| formula | space group | case | method | remark | result | measured |
|---|---|---|---|---|---|---|
| CrTe2 | Pnnm | +0.5% biaxial strain in the (001) plane | OFR2 | not the ground state | total magnetic moment per atom 0.00 Bohr magnetons per atom | unstrained CrTe2 (P-3m1): saturation moment per atom = 0.5667 μB |
| IrTaO$_{4}$ | No. 13 | - | r2SCAN meta-GGA | - | ⟨d⟩ from the Ir site to its 6 NNs 2.049 Å | - |
| Pt$_{7}$LiCu$_{4}$ | No. 25 | - | optB88-vdW | doubtful: it includes the strain energy of another functional's geometry | formation energy -0.17 eV/atom | - |
| TiCo2Al | P4/mmm | on the lattice of TiRu2Al | optB88-vdW | - | D(E) averaged from about 0.2 eV below to about 0.2 eV above E$_{F}$ 0.520 states/eV per atom; average band velocity magnitude at E$_{F}$ 3.295 10⁵ m/s; spin polarization around the Fermi energy 59.07 %; maximum site-projected spin moment 0.709 μB | unstrained TiCo2Al (Fm-3m): ordered moment = 0.35 μB (for Co) |
| ordered K$_{0.5}$Na$_{0.5}$TaO$_{3}$ | No. 38 | - | MACE-MPA-0 (machine-learned potential) | - | frequency of the lowest Γ-point optical mode (negative values denote imaginary frequencies) -26.57 cm-1 | - |
| WCu$_{4}$ | No. 87 | constrained to the WNi$_{4}$ lattice | DFT (PBEsol) | - | D(E) averaged from about 0.2 eV below to about 0.2 eV above E$_{F}$ 0.863 states/eV per atom; elastic modulus C$_{11}$ 340.1 GPa; elastic modulus C$_{12}$ 228.9 GPa; elastic modulus C$_{13}$ 308.8 GPa; elastic modulus C$_{33}$ 305.6 GPa; elastic modulus C$_{44}$ 108.2 GPa | - |
| zinc-blende beryllium selenide | - | - | WC | - | directionally averaged hole effective mass (harmonic mean) 0.351 m_e | - |
| La$_{2}$Zn$_{5}$Al$_{3}$ | No. 115 | - | PET-OMat-S (machine-learned potential) | - | formation energy -0.39 eV/atom | - |
| V2GeO6 | C2/m | no spin | HSE06 hybrid DFT | - | theoretical energy band gap 0.00 eV | - |
| CaMgTi$_{2}$O$_{6}$ | No. 31 | - | DFT (PBEsol) | - | theoretical energy band gap 2.54 eV | - |
| Tl$_{2}$MnSiSe$_{4}$ | No. 121 | - | HISS | - | CBM effective mass 0.31 m_e | - |
| MnRu$_{2}$In$_{3}$ | No. 123 | - | r2SCAN meta-GGA | - | V/N 16.9 A^3/atom | - |
| AlIn$_{2}$Se$_{3}$ | No. 1 | - | HSE06+D3 | - | a 6.793 Å; cell length b 6.794 Å; unit-cell parameter c 8.823 Å; theoretical density 4.809 g cm⁻³; mean NN distance 2.492 Å; shortest Al–X distance (X in the first shell) 2.410 Å | - |
| ordered Hf$_{3}$Zr$_{0.5}$Ti$_{0.5}$As | No. 123 | - | DFT-LDA | - | theoretical energy band gap 0.00 eV | - |
| BaMnAs | No. 129 | constrained to the BaMnP lattice | DFT (PBEsol) | - | theoretical energy band gap 0.00 eV | - |
| Heusler Co$_{2}$FeGe | - | - | HSE06 hybrid DFT | - | bulk elastic modulus 197 GPa | - |
| BaEr$_{2}$CoO$_{5}$ | No. 71 | - | rigid-ion Morse (force field) | - | V/N 13.8 A^3/atom | volume = 13.67 Å³/atom (diffraction) |
| ordered Hf$_{0.5}$Zr$_{1.5}$PbAs | No. 187 | - | HSEsol+SOC | - | theoretical energy band gap 0.00 eV | - |
| C$_{6}$H$_{6}$S$_{6}$ | No. 14 | +2.4% axial strain in the [010] direction | HSE06+D3 | - | theoretical energy band gap 3.57 eV | - |
| Co$_{3}$NiCu$_{2}$ | No. 99 | - | DFT (PBEsol) | - | V/N 10.7 A^3/atom | - |
| Ca$_{2}$Ti$_{2}$O$_{5}$ | No. 123 | constrained to the Sr$_{2}$Ti$_{2}$O$_{5}$ lattice | SevenNet-l3i5 (machine-learned potential) | - | G$_{VRH}$ 46.82 GPa; isotropic Young's modulus in the Voigt–Reuss–Hill (VRH) scheme 119.1 GPa; elastic modulus C$_{11}$ 208.0 GPa; elastic modulus C$_{12}$ 131.6 GPa; elastic modulus C$_{13}$ 29.61 GPa; elastic modulus C$_{33}$ 96.06 GPa | - |
| SrCaZr$_{3}$O$_{8}$ | No. 8 | - | DFT (PBEsol) | - | G$_{VRH}$ 49.18 GPa; isotropic Young's modulus in the Voigt–Reuss–Hill (VRH) scheme 129.3 GPa; Hill-averaged Poisson ratio 0.314; aggregate compressional wave velocity V$_{P}$ 6.260 km s⁻¹; polycrystalline shear wave velocity 3.257 km s⁻¹ | - |
| C$_{4}$H$_{8}$I$_{4}$Sn | No. 114 | - | HSE06+D3 | - | theoretical smallest valence-to-conduction band gap at the same k-point 4.234 eV | - |
| NbZrGe2O8 | P-42m | - | MACE-MPA-0 (machine-learned potential) | - | formation energy -2.30 eV/atom | - |
| Pd$_{5}$Ni$_{4}$ | No. 71 | ferromagnetically ordered | rMS-RPBEl | doubtful: it includes the strain energy of another functional's geometry | formation energy -0.01 eV/atom | - |
| palladium diphosphide | No. 205 | - | PET-OMat-S (machine-learned potential) | - | aggregate compressional wave velocity V$_{P}$ 6.466 km s⁻¹; polycrystalline shear wave velocity 3.671 km s⁻¹; Debye temperature (elastic) 483.0 K | - |
| CoAu2AgIn2 | R3m | - | PET-OMat-S (machine-learned potential) | - | elastic modulus C$_{11}$ 71.11 GPa; elastic modulus C$_{12}$ 74.94 GPa; elastic modulus C$_{13}$ 72.43 GPa; elastic modulus C$_{33}$ 80.09 GPa; elastic modulus C$_{44}$ -0.84 GPa | - |
| Ba$_{2}$CdN$_{2}$ | No. 139 | -0.5% axial strain in the [110] direction | r2SCAN meta-GGA | doubtful | directionally averaged hole effective mass (harmonic mean) 0.715 m_e | - |
| In$_{4}$Al$_{3}$NAs$_{6}$ | No. 160 | - | PET-OMAD-S+D3(BJ) (machine-learned potential) | - | V/N 23.3 A^3/atom | - |
| SrMoS$_{3}$ | No. 221 | at 6 GPa | DFT (PBEsol) | - | V/N 19.8 A^3/atom | - |
| SrCa3Po4 | Pm-3m | +1.5% biaxial strain in the (110) plane, other dimensions held | HSEsol | - | theoretical smallest valence-to-conduction band gap at the same k-point 2.074 eV; median of the energy distribution of optical transitions 4.936 eV | - |
| oxygen | No. 12 | at 6 GPa | r2SCAN+D3(BJ) | - | V/N 9.4 A^3/atom | - |